Computed values

GFN1-xTB (tight binding) gives the point defect N_C (site 2 of 3) in 6H-SiC (5.56% N) a theoretical widest band gap in the vicinity of the Fermi level of 2.134 eV and a theoretical HOMO-LUMO gap of 0.000 eV. Experiment gives undoped SiC (6H, P63mc) a band gap of 3.0 eV (indirect).
r²SCAN+D3(BJ) gives HfWS4 (P-6m2) a lattice constant a of 3.337 Å and a c lattice constant of 12.33 Å.
PET-OMat-S (machine-learned potential) predicts that ordered Zr0.5Ti0.5Si (Pmc21) has a lowest zone-centre optic mode frequency (negative when imaginary) of 144.6 cm^-1.
PET-OMAD-S (machine-learned potential) predicts that AlInO3 (P63/mmc) has a volume of 10.9 Å3/atom.
DFT-r2SCAN gives the (010) surface of Ta2O5 (Pmmn) (19.7 Å film) an electron affinity (EA) of 4.45 eV. In the lab, Ta2O5 (phase not stated) shows an electron affinity of 3.3 eV.
DFT-PBEsol gives the (100) surface of NiSi2 (I4/mcm) (8.2 Å film) an avg. NN distance rNN of 2.324 Å, a slab thickness between the outermost nuclei of 7.053 Å and a smallest interatomic separation of 2.315 Å.
vdW-DF2 gives the neutral point defect O_i in MnNaO2 (P2/c) (32-atom cell) a total magnetic moment per cell of 0.000 μB and a max. atomic spin moment ms of 3.421 μB.
DFT-PBEsol predicts that the point defect Ga_Si in α-ThSi2-type LaSi2 (I41/amd) (1 in 20) has a DOS within ~0.4 eV of EF of 0.494 states/eV per atom.
DFT-r2SCAN predicts that the (10-10) surface of Sn2AuPd2Ag (P-3m1) (4.0 Å film) has a DOS within ~0.2 eV of EF of 0.442 states/eV per atom.
r²SCAN+SOC gives ordered Cd0.5Zn0.5Sb2 (F222) (remark: doubtful) a DOS within ~0.2 eV of EF of 0.022 states/eV per atom.
r²SCAN+D3(BJ) gives an atomically thin sheet of tetragonal SnBaF4 (1 layer) an avg. NN distance rNN of 2.323 Å, a separation of the outermost nuclei along the surface normal of 8.318 Å and a lattice constant a of 4.313 Å.
DFT-PBE predicts that the (10-10) surface of 2H-CuGaO2 (P63/mmc) (13.1 Å film) has an ionization potential of 5.08 eV.
r²SCAN+rVV10 predicts that an atomically thin sheet of ZrI2 (Pmn21) (1 layer) has an electron affinity (EA) of 3.80 eV.
DFT-PBEsol predicts that the (001) surface of ordered W0.6Mo0.4 (C2/m) (5.0 Å film) has an avg. NN distance rNN of 2.582 Å, a slab thickness between the outermost nuclei of 3.629 Å and a smallest interatomic separation of 2.572 Å.
DFT-r2SCAN predicts that HgCd3SeTe3 (Cm) has an electron effective mass m* of 0.05 m0.
DFT (LDA) predicts that the (010) surface of AlGa2PAs2 (Imm2) (12.0 Å film) has a theoretical lowest direct bandgap of 1.387 eV.
DFT-PBEsol predicts that the (11-20) surface of AlAgTe2 (P3m1) (4.4 Å film) has an avg. NN distance rNN of 2.573 Å, a slab thickness between the outermost nuclei of 3.332 Å and a smallest interatomic separation of 2.524 Å.
DFT-PBEsol gives ordered Mg0.25Cd0.75O (P-43m) a lattice constant a of 4.940 Å.
DFT-PBE predicts that Cu5Mn (P2/m) has a formation energy of 0.08 eV atom⁻¹.
DFT-PBE gives the (010) surface of VLi2O3 (Cc) (12.7 Å film) an avg. NN distance rNN of 1.865 Å, a slab thickness between the outermost nuclei of 13.55 Å and a smallest interatomic separation of 1.629 Å.
DFT-r2SCAN gives the (11-20) surface of WSiC2 (R3m) (7.8 Å film) (remark: doubtful: it includes the strain energy of another functional's geometry) a surface energy γ of 2.06 J m⁻².
DFT (LDA) gives BaSO3 (Pnma) a theoretical bandgap of 4.49 eV.
LDA+SOC gives an atomically thin sheet of SnHfTe3S (Pm) (1 layer) (remark: doubtful) a DOS within ~0.2 eV of EF of 0.274 states/eV per atom.
DFT-PBE gives alpha-quartz GeO2 (P3121) a volume of 14.4 Å3/atom. Experiment gives it a volume of 13.54 Å³/atom (298 K, diffraction).